Simulation summary

With HSE06 hybrid DFT, we obtain for trigonal WCrInScO₈ (space group #156) a V/N of 18 Å^3/atom.

Calculations on a cadmium dopant on a silver site (Cd_Ag) in cubic BiAgCaSr (space group #216) (site fraction 1/8) with HSE06 hybrid DFT yield a maximum spin magnetic moment on a single atom of 0.264 μB.

With r2SCAN+SOC, we obtain for a neutral strontium vacancy defect (Vac_Sr) in tetragonal SnGaAg₂Sr (space group #107) (cell size N_atoms = 25) a DOS near E_F (about ±0.4 eV) of 0.442 states/eV per atom.

Calculations on monoclinic AuNa₅Br₄ (space group #12) with GGA-PBEsol yield a V/N of 26 Å^3/atom.

Calculations on rhombohedral calcium metastannate (space group #148) with vdW-DF3-opt1 yield a calculated maximum bandgap in the neighbourhood of the Fermi energy of 3.160 eV and a calculated gap between the highest occupied and lowest unoccupied levels of 3.160 eV. In experiments on it, the band gap is 4.4 eV (powder, optical absorption).

Calculations on hexagonal Ni₃V₄ (space group #191) with r2SCAN+rVV10 yield a V/N of 12 Å^3/atom.

With r2SCAN+SOC, we obtain for trigonal Al₂WTi₃C₂(112̄0) (space group #156) (7.5 Å thin film) a vacuum work function of 3.4 eV.

With DFT-LDA, we obtain for SiBiTe3 (space group P-31m) a harmonic mean of the directional hole effective masses of 0.579 m₀.

Calculations on orthorhombic PtNi₅CoFe (space group #71) with HISS (remark: doubtful: the cell isn't fully relaxed) yield a calculated band gap of 0.0 eV.

With r2SCAN meta-GGA, we obtain for tetragonal Al₂AuSc₃ (space group #123) an elastic stiffness constant C33 of 117.2 GPa, an elastic stiffness constant C44 of 72.49 GPa, a Poisson's ratio ν_H in the Hill approximation of 0.294, a longitudinal sound speed in the polycrystalline material of 5.183 km/s, a transverse wave speed c_T in a polycrystalline solid of 2.797 km/s and an elastic Debye temperature θ_D of 346.3 K.

With r2SCAN meta-GGA, we obtain for Mn2FeNi2 (space group C2/m) a maximum spin magnetic moment on a single atom of 2.775 μB.

Calculations on monoclinic ordered CaSn₀.₅Si₀.₅O₃ (space group #12) with MACE-MPA-0 (machine-learned potential) yield a heat of formation of -2.6 eV per atom.

With PET-OMat-S (machine-learned potential), we obtain for cubic Ga₂IrCr(110) (space group #225) (4.3 Å thin film) a surface formation energy of 1.2 J m-2.

Calculations on orthorhombic Au₂Sr₂Sb (space group #71) with BLYP yield a V/N of 30 Å^3/atom.

With HSEsol, we obtain for monoclinic CuScSrTe₃(010) (space group #11) (10.5 Å thin film) a calculated band gap of 1.3 eV.

With GGA-PBEsol, we obtain for orthorhombic Ga₅Ge(010) (space group #65) (6.0 Å thin film) (remark: doubtful) a vacuum work function of 4.5 eV.

Calculations on a neutral tin antisite on the lanthanum site (Sn_La) (next to 1 P, 2 Sn and 3 Te) in monoclinic SnLa₄PTe₂ (space group #10) (relative to the pure elements, supercell of 32 atoms) with r2SCAN+SOC (remark: doubtful: it includes the strain energy of another functional's geometry) yield a ΔE_f of 3.0 eV.

Calculations on hexagonal AlTi₂ (space group #194) with r2SCAN-L (remark: doubtful: it includes the strain energy of another functional's geometry) yield a heat of formation of -0.3 eV per atom.

Calculations on orthorhombic InAgCa₂(100) (space group #51) (10.5 Å thin film) with GGA-PBEsol yield an average nearest-neighbor distance of 3.125 Å, a distance between the top and bottom atomic planes of the slab of 8.354 Å and a shortest interatomic contact of 2.988 Å.

Calculations on the (110) surface of Au4Ag (space group C2/m) (3.4 Å film) with r2SCAN meta-GGA yield a surface formation energy of 1.2 J m-2.

With HSE06 hybrid DFT, we obtain for a mercury dopant on an indium site (Hg_In) (site 2 of 2) in rhombohedral In₂ScNaCl₆ (space group #146) (site fraction 1/8) a ΔE_sub of 1.7 eV.

Calculations on a neutral sulfur vacancy defect (Vac_S) in monoclinic ordered Hf₀.₅Ti₀.₅SSe (space group #12) (cell size N_atoms = 36) with HSE06+D3(BJ) (remark: doubtful: the run may have ended in a false, metastable or unconverged electronic or spin state) yield a calculated maximum bandgap in the neighbourhood of the Fermi energy of 0.804 eV and a calculated gap between the highest occupied and lowest unoccupied levels of 0.000 eV.

With PET-MAD-S 1.6 (machine-learned potential), we obtain for AuIn8 (space group I4/mmm) a heat of formation of 0.0 eV per atom.

Calculations on tetragonal ZnNi₂V (space group #123) with PET-OMat-S (machine-learned potential) yield an arithmetic mean of the Voigt and Reuss shear moduli of 75.64 GPa, a VRH Young's modulus of 197.4 GPa, an elastic stiffness constant C11 of 281.4 GPa, an elastic stiffness constant C12 of 91.86 GPa, an elastic stiffness constant C13 of 132.8 GPa and an elastic stiffness constant C33 of 237.6 GPa.